| Crystal | Space group | System | Functional | Theoretical energy band gap [eV] | expt. |
|---|---|---|---|---|---|
| LaCr2SiGeC | P4mm, tetragonal | - | rev-vdW-DF2 | 0.00 | - |
| InGa3P3Sb | R3m | -0.5% biaxial strain in the (0001) plane | hybrid DFT (HSE06) | 0.40 | - |
| SrO2 | C2/c, monoclinic | - | DD-PBE0 | 6.32 | - |
| BaAu2BAs | I4mm, tetragonal | lattice parameters set to BaIr2BAs values | HSEsol | 0.00 | - |
| gamma-GaSe | - | strained +1.5% in shear between [11-20] and [1-100] | evGW@r2SCAN | 2.37 | unstrained GaSe (R3m): band gap = 2.1 eV (Photoluminescence) |
| KNa2Sc3Se6 | Cm | - | HISS+SOC | 2.59 | - |
| Fe2Pt3 | I4/mmm | - | DFT (PBEsol) | 0.00 | - |
| AuAs | I4/mmm, tetragonal | - | HSEsol | 0.00 | - |
| RuCoNiAl3 | P3m1, trigonal | - | hybrid DFT (HSE06) | 0.00 | - |
| SrAgSeCl | P4/nmm, tetragonal | lattice parameters set to SrAgTeCl values | DFT (r2SCAN) | 1.30 | - |
| MgGeO3 | R32, rhombohedral | lattice parameters set to MgSiO3 values | DFT (r2SCAN) | 4.90 | unstrained MgGeO3 (Pbca): optical gap = 5.68 eV (polycrystal, 295 K, diffuse reflectance) |
| Mn3ZnS2Te2 | Pm, monoclinic | strained +1.2% in shear between [001] and [010] | revPBE0 | 2.90 | - |